First-principles data

PBEsol run on Hf3SnO8 (hafnium tin oxide) (P-4m2) finished: a-axis length = 3.556 angstrom, c lattice constant = 10.43 angstrom, ρ = 9.846 g/cc, mean nearest-neighbour (NN) spacing = 2.045 angstrom
PBEsol run on magnesium phosphide (P-3m1) finished: a-axis length = 4.137 angstrom, c lattice constant = 6.481 angstrom, ρ = 2.332 g/cc, mean nearest-neighbour (NN) spacing = 2.579 angstrom, minimum first-shell distance around P = 2.518 angstrom, distance from phosphorus to the furthest atom in its first coordination sphere = 2.822 angstrom [expt.: Mg3P2 (cubic, anti-Mn2O3 type, Ia-3): density = 2.06 g/cm³]
PBE run on intermetallic YPt2Ga2 (I4/mmm), biaxially strained by -4.5% in the (110) plane finished: a-axis length = 4.293 angstrom, c lattice constant = 10.28 angstrom, ρ = 10.96 g/cc, mean nearest-neighbour (NN) spacing = 2.626 angstrom, minimum first-shell distance around Y = 3.069 angstrom, distance from yttrium to the furthest atom in its first coordination sphere = 3.490 angstrom
PBEsol run on spinel ZnGa2O4 (Fd-3m), +2% uniaxial strain along [111] finished: a-axis length = 8.375 angstrom, ρ = 6.082 g/cc, mean nearest-neighbour (NN) spacing = 1.984 angstrom, minimum first-shell distance around O = 1.974 angstrom, distance from oxygen to the furthest atom in its first coordination sphere = 2.006 angstrom, mean transverse normal strain = -0.479 % [expt.: unstrained ZnGa2O4 (spinel, Fd-3m): a = 8.323 Å, density = 6.17 g/cm³ (single crystal)]
r2SCAN run on Hf3TiN4 (hafnium titanium nitride) (Pmm2), uniaxial [001] strain of -0.75% finished: a-axis length = 3.100 angstrom, lattice parameter b = 5.358 angstrom, c lattice constant = 5.308 angstrom, ρ = 12.04 g/cc, mean nearest-neighbour (NN) spacing = 2.213 angstrom, minimum first-shell distance around Ti = 2.203 angstrom
PBE run on wurtzite AlSb (P63mc), +1% biaxial strain in the (0001) plane finished: a-axis length = 4.438 angstrom, c lattice constant = 7.202 angstrom, ρ = 4.021 g/cc, mean nearest-neighbour (NN) spacing = 2.709 angstrom, minimum first-shell distance around Sb = 2.709 angstrom, distance from antimony to the furthest atom in its first coordination sphere = 2.713 angstrom [expt.: unstrained AlSb (zincblende, F-43m): density = 4.25 g/cm³]
PBE run on CuGaSiO4 (Cc), -1.5% biaxial strain in the (001) plane finished: a-axis length = 5.956 angstrom, lattice parameter b = 10.57 angstrom, c lattice constant = 5.780 angstrom, ρ = 4.619 g/cc, mean nearest-neighbour (NN) spacing = 1.709 angstrom, minimum first-shell distance around Ga = 1.858 angstrom
PBE run on tetragonal perovskite lead titanate finished: a-axis length = 3.842 angstrom, c lattice constant = 4.761 angstrom, ρ = 7.162 g/cc, mean nearest-neighbour (NN) spacing = 1.993 angstrom, minimum first-shell distance around Pb = 2.488 angstrom, distance from lead to the furthest atom in its first coordination sphere = 2.488 angstrom [expt.: a = 3.904, c = 4.157 Å (295 K, experimental ambient value quoted from Joseph et al.), density = 7.78 g/cm³ (ceramic)]
PBEsol run on GaAlAs2 (gallium aluminum arsenide) (P3m1) finished: a-axis length = 4.011 angstrom, c lattice constant = 6.601 angstrom, ρ = 4.452 g/cc, mean nearest-neighbour (NN) spacing = 2.460 angstrom, minimum first-shell distance around Ga = 2.464 angstrom, distance from gallium to the furthest atom in its first coordination sphere = 2.471 angstrom
PBE run on Na3Ag2F5 (sodium silver fluoride) (Immm), uniaxial [001] strain of +1% finished: a-axis length = 3.362 angstrom, lattice parameter b = 4.841 angstrom, c lattice constant = 17.63 angstrom, ρ = 4.395 g/cc, mean nearest-neighbour (NN) spacing = 2.376 angstrom, minimum first-shell distance around Na = 2.310 angstrom
r2SCAN run on SiGe5N8 (Pm), -0.8% biaxial strain in the (001) plane finished: a-axis length = 7.902 angstrom, lattice parameter b = 3.027 angstrom, c lattice constant = 8.001 angstrom, ρ = 5.017 g/cc, mean nearest-neighbour (NN) spacing = 1.799 angstrom, minimum first-shell distance around Si = 1.733 angstrom
PBE run on SrPbTi2O6 (strontium lead titanium oxide) (P4mm) finished: a-axis length = 5.530 angstrom, c lattice constant = 4.223 angstrom, ρ = 6.256 g/cc, mean nearest-neighbour (NN) spacing = 2.024 angstrom, minimum first-shell distance around Ti = 1.792 angstrom, distance from titanium to the furthest atom in its first coordination sphere = 1.980 angstrom